HSE06@PBE run on GeSi3 in Cm, +1% [100] uniaxial strain finished: computed smallest direct gap = 1.267 eV
PBE+D3(BJ) run on WMoS4 in P-3m1 (remark: without LO-TO splitting) finished: highest zone-center phonon = 468 cm-1
PBEsol run on Sc2In3AlN6 in Pmm2, at 8 GPa finished: volume = 11 Å³/atom
r²SCAN run on Li2HSeCl in Imma finished: computed band gap = 3.6 eV
PBEsol run on Ta3AlC4 in Cmmm finished: formation energy = -0.4 eV/atom
PBE run on Zn3S2Te in I-4m2, -1.5% biaxial strain in the (001) plane finished: energy relative to the unstrained cell = 2.613 meV/atom, mean in-plane stress, positive in tension = -1.230 GPa
PBE run on alpha-zirconium in P6_3/mmc, shear strain of +3.38% between the [0001] and [1-100] directions (remark: without LO-TO splitting) finished: highest zone-center phonon = 151 cm-1
PET-OMat-S (machine-learned potential) run on ZrGa2-type TiAl2, +2.25% [001] uniaxial strain finished: lowest optical phonon at the zone centre (negative if imaginary) = 193.9 cm⁻¹
mBJ run on Ag2MgHgAs2S6 in P1, +1.5% uniaxial strain along [100], other dimensions held finished: electron effective mass = 0.67 m_e
PBE run on PtNiSi2 in P4mm finished: density of states within about 0.2 eV of the Fermi level = 0.244 states/eV per atom, mean Fermi velocity = 5.811 10⁵ m/s
r²SCAN run on Sr2RuNbO6 in P4/mmm (remark: doubtful: it includes the strain energy of another functional's geometry) finished: formation energy = -2.6 eV/atom
MACE-MPA-0 (machine-learned potential) run on Co3Ni4Si4 in P3m1 finished: formation energy = -0.4 eV/atom
PBE0@PBE run on In3GaO6 in R3 finished: computed band gap = 3.7 eV
PBE run on PtHgSe2 in C2/m (remark: doubtful) finished: density = 8.278 g/cm³, lattice constant a = 9.675 Å
LDA run on CdZn3O4 in P-43m finished: lowest optical phonon at the zone centre (negative if imaginary) = 95.51 cm⁻¹
PBEsol run on Ti8Si5Ge3 in P2/m, +3% [001] uniaxial strain finished: longest distance from Si to its first shell of neighbours = 3.040 Å, mean transverse strain = -1.078 %
r²SCAN+rVV10 run on GeHfO3 in Amm2 finished: computed band gap = 2.8 eV
HSE06@PBE run on MgZnO2 in P3m1, -0.8% [0001] uniaxial strain finished: computed smallest direct gap = 3.483 eV [measured: MgZnO2 (alloy, P63mc): band gap 4.5 eV (film)]
PBE0@PBE run on zincblende aluminum monophosphide finished: computed band gap = 3.0 eV [measured: band gap 2.45 eV (300 K, indirect)]
PBE+D3(BJ) run on Bi3Sb3SeS2Te6, ultrathin sheet (remark: doubtful) finished: electron affinity = 4.1 eV
PBE+D3(BJ) run on NbWSe3Te in P3m1, (0001)-plane biaxial strain: +1.5% finished: density of states within about 0.2 eV of the Fermi level = 0.595 states/eV per atom, energy relative to the unstrained cell = 4.841 meV/atom, mean in-plane stress, positive in tension = 2.655 GPa
PBEsol run on GeSi7 in Pm, +1.2% [001] uniaxial strain finished: lowest optical phonon at the zone centre (negative if imaginary) = 76.66 cm⁻¹
PBE+D3(BJ) run on BiSb3Te6 in Cm, (100)-plane biaxial strain: +2% finished: energy relative to the unstrained cell = 3.246 meV/atom, mean in-plane stress, positive in tension = 0.794 GPa
HSE03 run on Sc2InAlO6 in R3, at 4 GPa finished: computed band gap = 5.4 eV
LDA run on IrCoNiSi6 in P3m1, pressure: 4.5 GPa finished: density of states within about 0.2 eV of the Fermi level = 0.236 states/eV per atom
optB88-vdW run on gallium(III) antimonide (GaSb) finished: computed band gap = 0.0 eV [measured: band gap 0.73 eV (298 K)]
vdW-DF-cx run on L12 YPt3 in Pm-3m finished: volume = 17 Å³/atom [measured: volume 16.84 Å³/atom (diffraction)]
GFN1-xTB (tight binding) run on HfTi3O8 in P2/m, (001)-plane biaxial strain: +2.4% finished: computed smallest direct gap = 1.425 eV
PW91 run on bcc metallic silver finished: volume = 18 Å³/atom [measured: Ag (Fm-3m): volume 17.06 Å³/atom (diffraction)]
GFN1-xTB (tight binding) run on zinc-blende AlAs in F-43m, +4.5% shear strain between [110] and [001] finished: energy relative to the unstrained cell = 5.193 meV/atom, shear stress = 1.708 GPa
LDA run on 2H-WTe2 in P63/mmc finished: lowest optical phonon at the zone centre (negative if imaginary) = 29.84 cm⁻¹
HSE06@PBE run on Na2Zn3Te4 in P-43m finished: computed band gap = 1.9 eV